Computed values

[r2SCAN+rVV10] ordered ReTe₁.₂₅S₀.₇₅ (No. 160): cell volume per atom = 22.1 Å^3/atom
[r2SCAN+D4] platinum telluride (Pt₅Te₇) (No. 156): cell volume per atom = 26.1 Å^3/atom
[DFT (r2SCAN)] Nb₅Ge₂Sb (No. 140): cell volume per atom = 17.6 Å^3/atom
[DFT (r2SCAN)] L10 iron palladium (No. 123): cell volume per atom = 13.7 Å^3/atom
[r2SCAN+U] vanadium tungsten oxide (VWO₅) (No. 2): cell volume per atom = 12.9 Å^3/atom
[r2SCAN+rVV10] 4Hb-tantalum(IV) selenide: cell volume per atom = 22.0 Å^3/atom; vs observed: volume = 21.75 Å³/atom (diffraction)
[DFT-PBEsol] Y5Se2S5 (C2/m): cell volume per atom = 22.8 Å^3/atom
[DFT (r2SCAN)] Sr7Ag24CuF48 (Pm): cell volume per atom = 16.1 Å^3/atom
[DFT-PBEsol] AuHf8C4SeBr7 (P3m1): cell volume per atom = 20.4 Å^3/atom
[DFT (r2SCAN)] Hf5O9F2 (P21): cell volume per atom = 11.7 Å^3/atom
[r2SCAN+rVV10] löllingite (iron diarsenide): cell volume per atom = 15.0 Å^3/atom; vs observed: volume = 15.24 Å³/atom (diffraction)
[DFT (r2SCAN)] copper aluminum fluoride (CuAlF₆) (No. 148): cell volume per atom = 10.6 Å^3/atom